Compound & Symmetry & expt. & Functional & Remark & Volume [Å³ per atom] \\
\hline
PtAu3In2 & C2/m & - & PET-OMAD-S (machine-learned potential) & doubtful: it relaxed to a cell whose proportions differ from the given one's by over 8% & 18.6 \\
Rb2AgCoCl6 & P-3m1 & - & WC & - & 26.5 \\
CuI2Cl & P21/m & - & r²SCAN & - & 30.7 \\
BaAg5Ga2 & Immm & - & r²SCAN & - & 21.4 \\
Nb3Se4 & P6_3/m & volume = 21.48 Å³/atom (diffraction) & r²SCAN & - & 22.0 \\
Ca2La2Pd2CuAg & Cm & - & HSE06 & - & 25.9 \\
PdAuNiSn2 & P3m1 & - & r²SCAN & - & 18.4 \\
Al2SiSe & I-42d & - & GGA-PBEsol & - & 23.3 \\
SrCa5O6 & C2/m & - & r²SCAN & - & 14.5 \\
CsCdInP2 & C2/m & - & HSE06 & - & 31.0 \\
RhPd2In6 & P-3m1 & - & r²SCAN & - & 21.5 \\
Co2MgAl & I4/mmm & - & r²SCAN & - & 12.1 \\